[DFT-LDA] ZnBi2Te4, freestanding sheet, biaxial strain ε_∥ = +2.4%: electron affinity = 4.69 eV
[PBEsol+D3] CdI2, freestanding sheet, biaxial strain ε_∥ = -3% (remark: without LO-TO splitting): highest zone-center phonon = 172 cm⁻¹
[optB88-vdW] Hg2OI in C2/c, +0.8% uniaxial strain along [100]: calculated smallest direct gap = 0.934 eV
[DFT (PBEsol)] CSi7 in #6: transverse speed of sound in a polycrystal = 5.065 km/s, elastic Debye temperature = 648.8 K
[PET-OMat-S (machine-learned potential)] La2TiVO6 in #225 (remark: without LO-TO splitting): highest zone-center phonon = 730 cm⁻¹
[DFT (PBEsol)] cubic TaC: volume = 10.9 Å³ per atom; vs lab value: volume 11.04 Å³/atom (diffraction)
[DFT (PBE)] NiSe in #225, +0.5% (001) biaxial strain: density of states within about 0.2 eV of the Fermi level = 0.788 states/eV per atom, mean Fermi velocity = 6.641 10⁵ m/s, energy relative to the unstrained cell = 0.676 meV/atom, mean in-plane stress, positive in tension = 1.181 GPa
[GFN1-xTB (tight binding)] rock-salt AlAs in Fm-3m: volume = 16.6 Å³ per atom; vs lab value: AlAs (F-43m): volume 22.67 Å³/atom (diffraction)
[optB88-vdW] GaAlN2 in P3m1: calculated smallest direct gap = 2.749 eV
[DFT (PBEsol)] PbGeC2 in P3m1 (remark: doubtful: the gap is so narrow that the bands may be crossed or inverted): calculated band gap = 0.13 eV
[PET-OMat-S (machine-learned potential)] CaPd2P2 in #139, +3% biaxial strain in (001), no Poisson relaxation: lowest optical phonon at the zone centre (negative if imaginary) = 58.87 cm⁻¹
[DFT (PBEsol)] Re3Mn3In2C2 in P-4m2, -1.5% biaxial strain in the (001) plane (remark: not the ground state): volume = 12.7 Å³ per atom
[DFT (PBEsol)] B-Nb2O5 in #15, uniaxially strained by -0.5% along [100]: lattice constant a = 12.72 Å, lattice constant b = 4.894 Å, lattice constant c = 5.557 Å, density = 5.265 g/cm³, mean distance to the nearest neighbour = 1.861 Å, shortest distance from O to its first shell of neighbours = 1.805 Å; vs lab value: Nb2O5 (C2/c): a = 12.73 Å (crystal structure determination, on the paper's own axes); unstrained Nb2O5 (B, C2/c): density 5.29 g/cm³ (X-ray)
[HSE06@PBE] brucite-type H2CdO2, uniaxially strained by -0.5% along [0001]: calculated smallest direct gap = 3.653 eV
[DFT (PBE)] MgDy3Ni3 in #62: formation energy = -0.40 eV per atom
[DFT (PBEsol)] AlBAs2, sheet: ionization energy = 5.15 eV
[DFT (PBEsol)] Pb3GeSe4 in #221: formation energy = -0.41 eV per atom
[DFT (PBEsol)] ThCr2Si2-type LaCo2Si2 in I4/mmm: resistivity times mean free path, ρλ (along c) = 8.997 10⁻¹⁶ Ω m²
[DFT (PBEsol)] MgTaNbO6 in #102, +2.25% biaxial strain in (001), no Poisson relaxation (remark: without LO-TO splitting): highest zone-center phonon = 826 cm⁻¹
[DFT (PBEsol)] MgZnO2 in #156, uniaxially strained by -2% along [0001] (remark: without LO-TO splitting): highest zone-center phonon = 541 cm⁻¹
[MACE-MPA-0 (machine-learned potential)] NiSi2 in Fm-3m: volume = 13.5 Å³ per atom; vs lab value: volume 13.17 Å³/atom (diffraction)
[DFT (PBEsol)] AuAg in Pmmn: mean distance to the nearest neighbour = 2.863 Å, lattice constant a = 2.872 Å, lattice constant b = 4.045 Å, mean distance from the Ag site to its 12 nearest neighbours = 2.870 Å
[DFT-LDA] Ca3Fe2O6 in #139, constrained to the Sr3Fe2O6 lattice (remark: doubtful): magnetic moment = 0.64 μB per atom
[r2SCAN meta-GGA] TiSnSSe3, freestanding sheet, uniaxial strain ε_xx = +2%, x ∥ shortest lattice vector: lowest optical phonon at the zone centre (negative if imaginary) = -119.9 cm⁻¹
[HSE06@PBE] GaAlO3 in #161, at p = 5 GPa: calculated band gap = 5.94 eV; vs lab value: GaAlO3 (alloy, R-3c): band gap 6.45 eV (film, XPS energy-loss onset)
[DFT (PBEsol)] LaYAl2O6 in #156: density = 5.338 g/cm³, mean distance to the nearest neighbour = 2.101 Å, lattice constant a = 3.475 Å, lattice constant c = 11.23 Å, mean distance from the Al site to its 4 nearest neighbours = 2.005 Å
[RPBE+D3] Be2BiCl in #156: volume = 21.0 Å³ per atom
[PET-OMat-S (machine-learned potential)] Zr2Al in #140, +1.6% (001) biaxial strain: volume = 21.3 Å³ per atom
[r2SCAN meta-GGA] TaNbCo4 in P-6m2, no spin: calculated band gap = 0.00 eV
[DFT (PBEsol)] Ni4Si3Ge in Pm, -3.6% biaxial strain in the (010) plane: volume = 11.8 Å³ per atom
[HSE06 hybrid DFT] YBa2NbO6 in #123: calculated smallest direct gap = 1.445 eV; vs lab value: YBa2NbO6 (Fm-3m): band gap 3.8 eV (powder, diffuse reflectance)
[PET-OMAD-S (machine-learned potential)] Nb2Se3 in P21/m, -1.2% uniaxial strain along [100]: volume = 19.5 Å³ per atom; vs lab value: unstrained Nb2Se3 (P21/m): volume 20.02 Å³/atom (diffraction)